Computed values

Compound	Space group	System	Method	Remark	Cell volume per atom [A^3/atom]	observed
Ca2LaP2	R-3m	-	HSE06+D3(BJ)	-	30.6	-
In3AuAs2Te2	P-4m2	at 8 GPa	HISS	-	27.2	-
InSc2La	P4/mmm	-	MACE-MPA-0 (machine-learned potential)	-	26.9	-
Ag3In3Te5Se	Cm	-	LDA	-	25.0	-
VCs2I3F	Immm	+2% [010] uniaxial strain	HSE	-	38.0	-
MgCs2I4	I4/mmm	-	GGA-PBEsol	-	44.7	-
AlIn2N3	P-3m1	-	SG4	-	11.1	-
Cu2In	Cmcm	-	GGA-PBEsol	-	14.7	-
KCl3	R-3m	-	r2SCANh	-	38.7	-
AlTiSb	P4/nmm	-	PET-OMat-S (machine-learned potential)	-	19.7	-
zinc-blende BP	F-43m	+1% [110] uniaxial strain	r2SCAN+D3(BJ)-ATM	-	11.7	unstrained BP (F-43m): volume 11.77 Å³/atom (diffraction)
SrPdAl3	Fmm2	-	PET-MAD-S 1.6 (machine-learned potential)	-	21.0	-
CrSi2-type TaGe2	-	at 20 GPa	r2SCAN+SOC	-	14.5	TaGe2 (P6222) at ambient pressure: volume 15.79 Å³/atom (diffraction)
Zr4Ge2CN	P-3m1	-	optB88-vdW	-	16.4	-
AgMgRbTe2	I-4m2	-1% [001] uniaxial strain	LDA	-	29.0	-
PbHfAlNaO6	R3	-	r²SCAN	-	11.8	-
AgEuTeF	P4/nmm	-	GGA-PBEsol	-	21.1	-
AlGa2In3P2As4	P1	-	LDA	-	23.8	-
AlTlZnSe3Te	P1	-1% (001) biaxial strain	PET-MAD-S 1.6 (machine-learned potential)	-	27.5	-
Ga5InP5Sb	P3m1	+2.4% (0001) biaxial strain	optB88-vdW	-	24.5	-
wolframite-type TaScO4	-	-	HSE	-	11.6	-
NiNbAl2	P4/mmm	-	PET-OMAD-S (machine-learned potential)	-	14.3	-
Co2Ge2Si	P-3m1	-	r²SCAN	-	12.8	-
CuYSi	P4/nmm	-	r2SCAN+rVV10	-	18.2	CuYSi (P63/mmc): volume 18.49 Å³/atom (diffraction)
MgO	R3m	-	LDA	-	11.6	MgO (Fm-3m): volume 9.33 Å³/atom (diffraction)
ZnCr2	I4/mmm	-	GGA-PBEsol	not the ground state; doubtful	12.0	-
Au2Ca2PSb	P3m1	at 3 GPa	r²SCAN	-	22.1	-
PtLaSb	Cmcm	-	HSE	-	25.3	-
TiNb2Mg2	I4/mmm	-	MACE-MPA-0 (machine-learned potential)	-	19.0	-
Y2RuNiZn	Imm2	-	HSE	-	19.1	-
Ni2HfZrGe4	P4mm	-	r2SCAN+rVV10	-	15.8	-
Ca2Pd3Sn2	R3m	-	HSE	-	21.5	-